First-principles data

[r2SCAN] Pt3Ga (#140): volume = 15.0 Å³ per atom; vs experimental value: Pt3Ga (P4/mbm): volume 14.76 Å³/atom (diffraction)
[r2SCAN] ordered NbW0.5Mo1.5 (#65), (010) face, 20.2 Å film: mean distance to the nearest neighbour = 2.724 Å, distance between the film's outermost nuclei = 18.11 Å, shortest distance between two atoms = 2.628 Å
[HSE06] SnHgS2 (R-3m), (11-20) surface, 5.4 Å film: electron affinity = 4.08 eV
[PBEsol] MgWRh2 (#123), (110) face, 10.1 Å film: surface energy = 2.20 J/m²
[r2SCAN] Ru5CoAl6 (#65): density of states within about 0.4 eV of the Fermi level = 0.703 states/eV per atom
[r2SCAN] La8PtGe5 (#82), Sb atom occupying a Ge lattice site (site 2 of 2), 1 in 10: substitution energy = -0.84 eV
[PBEsol] rhombohedral BiAlO3, P atom occupying an Al lattice site, 1 in 8: substitution energy = 5.88 eV
[HISS] Ti4Ru5Sn (#123), (110) face, 6.5 Å film: computed band gap = 0.00 eV
[MS1] NbPd (#12), (100) face, 9.1 Å film: density of states within about 0.2 eV of the Fermi level = 0.947 states/eV per atom
[PBEsol] Pd2NiTe6 (C2/m), (010) surface, 4.0 Å film: surface energy = 0.47 J/m²
[r2SCAN] EuCd2Sb2 (#164), (0001) face, 7.4 Å film: largest spin moment on one atom = 6.587 μB
[HISS] Bi2Sb4Se4Te5 (#8), isolated sheet, 2 layers (remark: doubtful): electron affinity = 4.48 eV
[r2SCAN] fluorite-type RaF2, (111) face, 11.0 Å film: ionization energy = 7.34 eV
[PBEsol] Mg2BiVO6 (#63), Cl atom occupying an O lattice site (4-fold site), 1 in 24 (remark: doubtful: the moment doesn't fit the electron count, so bands are partly filled on this k-mesh): net spin moment of the cell = 0.576 μB, largest spin moment on one atom = 0.160 μB
[PBEsol] MgScS2 (R-3m): density of states within about 0.2 eV of the Fermi level = 0.416 states/eV per atom, mean Fermi velocity = 4.682 10⁵ m/s
[r2SCAN+SOC] NbW2 (#164): density of states within about 0.4 eV of the Fermi level = 0.464 states/eV per atom
[r2SCAN] AgAl5 (#164), Si atom occupying an Al lattice site (site 1 of 3), 1 in 20: lattice constant a = 2.840 Å, lattice constant c = 13.77 Å, mean distance from the doped site to its 12 nearest neighbours = 2.825 Å, change in volume per atom = -0.787 %
[HSE06] Cr (#229): density of states within about 0.4 eV of the Fermi level = 0.431 states/eV per atom
[PBEsol] LaRhP (#194) (remark: without LO-TO splitting): highest zone-center phonon = 322 cm⁻¹
[PBEsol] BaSr2RhO5 (#71) (remark: doubtful): volume = 14.7 Å³ per atom
[r2SCAN+rVV10] Ta8Ni (#139), (110) face, 20.2 Å film: work function = 4.99 eV
[r2SCAN] ZrNb2Mo2 (#63), (001) face, 9.3 Å film: work function = 4.49 eV
[HSE06] NiCo2O4 (#141), Pt atom occupying a Ni lattice site, 1 in 4: net spin moment of the cell = 8 μB, largest spin moment on one atom = 1.745 μB, density of states within about 0.4 eV of the Fermi level = 0.001 states/eV per atom
[r2SCAN] CaFe4Sb12 (#204), Si atom occupying a Sb lattice site, 1 in 24 (remark: doubtful: the cells may be in different spin or electronic states, so their differences needn't come from the stated change): spin polarisation near the Fermi level = -42.40 %, net spin moment of the cell = 4.44 μB, largest spin moment on one atom = 1.389 μB
[PBEsol] Zr5SnSb2 (C2/c), neutral Zr vacancy (site 1 of 3), 32-atom cell: density of states within about 0.4 eV of the Fermi level = 0.771 states/eV per atom
[HSE06] BaGdO3 (#167): magnetic moment = 1.20 μB per atom
[PBEsol] Cr2GaC MAX phase (P63/mmc), Pb substituting for Ga, 12.5% Pb: lattice constant a = 2.870 Å, lattice constant c = 12.41 Å, mean distance from the doped site to its 12 nearest neighbours = 2.798 Å, change in volume per atom = 3.052 %
[PBEsol0] geikielite (MgTiO3) (#148), Y atom occupying a Ti lattice site, 1 in 8: computed widest gap near the Fermi level = 4.773 eV, computed gap between filled and empty levels = 0.000 eV, net spin moment of the cell = 1 μB, largest spin moment on one atom = 0.146 μB; vs experimental value: undoped MgTiO3 (R-3): band gap 3.7 eV (298 K)
[PET-MAD-S 1.6 (machine-learned potential)] Cu10Sn3 (#176), Cd atom occupying a Sn lattice site, 1 in 6: substitution energy = 0.04 eV
[HSE06] Ba2RhCu2 (#166), Zn atom occupying a Cu lattice site, 1 in 14: density of states within about 0.4 eV of the Fermi level = 0.612 states/eV per atom
[HSE06] GeS (#156), isolated sheet, 3 layers (remark: doubtful): ionization energy = 6.68 eV; vs experimental value: GeS (orthorhombic (GeS-type, Pnma)): ionisation energy 5.7 eV (photoemission)
[HSE06] LiCoC4O4 (#215), Rh atom occupying a Co lattice site, 1 in 4: computed widest gap near the Fermi level = 5.010 eV, computed gap between filled and empty levels = 5.010 eV